Simulation summary

At the r²SCAN level, VRuCoNi in Pmmm (remark: doubtful) shows a magnetic moment of 0.37 μB per atom.

At the r²SCAN level, Be1 C1 N2 in No. 122 (-0.75% biaxial strain in the (001) plane) shows a hole mass (harmonic mean over directions) of 1.708 m_e, an energy relative to the unstrained cell of 0.620 meV/atom and a mean in-plane stress, positive in tension of -0.978 GPa.

At the HSE06 level, C1 Ge1 Si1 Sn1 in No. 24 (+2% uniaxial strain along [010], other dimensions held) shows a mean distance to the nearest neighbour of 2.144 Å, a shortest distance from C to its first shell of neighbours of 1.939 Å and a longest distance from C to its first shell of neighbours of 1.939 Å.

According to PBEsol, cubic scandium dodecaboride has a volume of 7.7 Å³ per atom. When it is measured, the volume is 7.80 Å³/atom (diffraction).

At the HSE06+D3 level, C<sub>22</sub>H<sub>24</sub>S<sub>2</sub> in No. 2 shows a volume of 9.4 Å³ per atom. Experiment gives it a volume of 9.79 Å³/atom (300 K, diffraction).

According to LAK, Pb2SnSe3 in P-3m1 has a volume of 30.7 Å³ per atom.

At the PET-MAD-S 1.6 (machine-learned potential) level, Sr5Ga5Si in P-6m2 (remark: without LO-TO splitting) shows a highest zone-center phonon of 207 cm⁻¹.

According to vdW-DF-cx, Ge1 Si1 Ti2 in No. 47 (+4.5% shear strain between [001] and [100]) has a calculated band gap of 0.00 eV.

According to r²SCAN, Al2 C1 N1 Ti4 in No. 162 (at 20 GPa) has a density of states within about 0.4 eV of the Fermi level of 0.384 states/eV per atom.

According to PBEsol, Al3 Fe2 Pt1 in No. 123 has a density of states within about 0.2 eV of the Fermi level of 0.728 states/eV per atom, a spin polarisation near the Fermi level of -42.72 %, a shear modulus (Hill average) of 85.10 GPa, a Young's modulus (Hill average) of 223.2 GPa, an elastic constant C11 of 245.8 GPa and an elastic constant C12 of 188.6 GPa.

At the PBEsol level, manganese hexafluorotitanate in No. 225 (-1.5% biaxial strain in the (111) plane) (remark: doubtful) shows a hole mass (harmonic mean over directions) of 1.371 m_e.

According to PET-OMat-S (machine-learned potential), Si2 Ti3 Zr1 in No. 42 has a bulk modulus of 132 GPa.